Simulation summary

We ran LDA on Ba2HgO2Cl2 in C2/m and found that its calculated band gap Eg is 3.37 eV. We ran PBEsol on Au2ZnSnTe4 in I-42m and found that its calculated band gap Eg is 0.00 eV. When TaCu2 in P63/mmc is calculated with WC, the calculated band gap Eg is 0.00 eV. We ran PBEsol on NaMg2AlS4 in I-42m (-2.4% biaxial strain in the (100) plane) and found that its calculated band gap Eg is 3.29 eV. When zinc-blende gallium antimonide in F-43m is calculated with LDA (remark: doubtful: the gap is so narrow that the bands may be crossed or inverted), the calculated band gap Eg is 0.13 eV. Experiment gives it a band gap of 0.8 eV (80 K, optical absorption edge). When CaBiAsO6 in P312 ((11-20) plane strained biaxially by -0.5%) is calculated with RS-DDH, the calculated band gap Eg is 4.02 eV. We ran PBEsol on zinc-blende silicon carbide ((111) plane strained biaxially by +4.5%) and found that its calculated band gap Eg is 0.99 eV. Experiment gives unstrained SiC (3C, F-43m) a band gap of 2.2 eV (298 K). When KSnFI2 in P21/m ((001) plane strained biaxially by +3%) is calculated with r2SCAN, the calculated band gap Eg is 2.76 eV. We ran HSE06 on Heusler ZrPd2Al ((001) plane strained biaxially by +1%) and found that its calculated band gap Eg is 0.00 eV. As measured, unstrained ZrPd2Al (Heusler, Fm-3m) has a band gap of 0 eV (a metal, no gap). When Hf2Mo2C3 in I4/mmm is calculated with PBEsol+DMFT, the calculated band gap Eg is 0.00 eV. When Ag4CaAs2 in R-3m (at the lattice parameters of Ag4CaSb2) is calculated with PBEsol, the calculated band gap Eg is 0.00 eV. We ran DD-RSH-CAM on GaAl2P2N in Imm2 and found that its calculated band gap Eg is 1.59 eV. When Rb2TlI3 in Immm is calculated with HISS+SOC, the calculated band gap Eg is 3.78 eV. When Ru2CoAl4 in R-3m (uniaxial strain ε = +1% along [11-20]) is calculated with HSE06, the calculated band gap Eg is 0.00 eV. When Ni2P in I4/mcm (at 8 GPa) is calculated with PBEsol+DMFT, the calculated band gap Eg is 0.00 eV. As measured, Ni2P (P-62m) at ambient pressure has a band gap of 0 eV (metallic, no gap). We ran HSE06 on HfTiAsP in P63mc and found that its calculated band gap Eg is 0.00 eV. We ran HSE06 on La2NiP2 in I4/mmm ((100) plane strained biaxially by +1.5%) and found that its calculated band gap Eg is 0.00 eV. When TiNb2Mo3 in Cmm2 (+3.6% biaxial strain in the (100) plane) is calculated with HSE06, the calculated band gap Eg is 0.00 eV. When KPd2H in Fd-3m is calculated with optB88-vdW, the calculated band gap Eg is 0.28 eV. When V3Ru in Pm-3n is calculated with HSE12s, the calculated band gap Eg is 0.00 eV. When Hg2Be3S4Se in R3m is calculated with r2SCAN, the calculated band gap Eg is 0.00 eV. When BaFe2PAs in Fmm2 is calculated with HISS+SOC, the calculated band gap Eg is 0.00 eV. We ran HSE06 on Sc2Co3Ga in R-3m (at 10 gigapascals) and found that its calculated band gap Eg is 0.00 eV. We ran HSE12 on Pb3Si5 in I-42m (remark: doubtful) and found that its calculated band gap Eg is 0.53 eV.